Crystal  Space group  System  Functional  Remark  Top optical phonon [cm-1]  lab value
Heusler Li2NaSb  -  -  PET-OMAD-S+D3(BJ) (machine-learned potential)  without LO-TO splitting  322  -
tetragonal K4PtNiH4  #123  ε_[110] = -2%, uniaxial  PBEsol  without LO-TO splitting  1983  -
B2 AlRu  -  -  PBE  without LO-TO splitting  308  -
tetragonal ordered Sc0.5Ga0.5N  #115  -  PBEsol  without LO-TO splitting  640  -
orthorhombic Mn2Fe3Ni3  #25  -  MEAM (force field)  without LO-TO splitting  268  -
cubic SrHfO3  Pm-3m  at 2 GPa  PBE  without LO-TO splitting  583  -
GaSb  -  +2% equibiaxial strain in (001), other strain components zero  PBEsol  without LO-TO splitting  212  GaSb (F-43m): highest zone-centre phonon = 226 cm⁻¹ (by Raman scattering, on a bulk sample)
orthorhombic ordered Zr0.25Ti0.75S2  #65  -  PBE  without LO-TO splitting  385  -
hcp Sc  -  -  PBEsol  without LO-TO splitting  236  highest zone-centre phonon = 230.5 cm⁻¹ (inelastic neutron scattering)
cubic Ni3Si  #221  fixed Ni3Ge cell  r²SCAN  without LO-TO splitting  297  -
rhombohedral Li2GeMoSe6  #148  -  PET-MAD-S 1.6 (machine-learned potential)  without LO-TO splitting  314  -
rhombohedral Zr5C3Si2  #166  -  LDA  without LO-TO splitting  620  -